Cr3Ir [Pm-3n] (-1.6% uniaxial strain along [110]) was studied in GGA-PBEsol, where its volume equals 12 Å³/atom. Measurements on unstrained Cr3Ir (Pm-3n) find a volume of 12.71 Å³/atom (diffraction).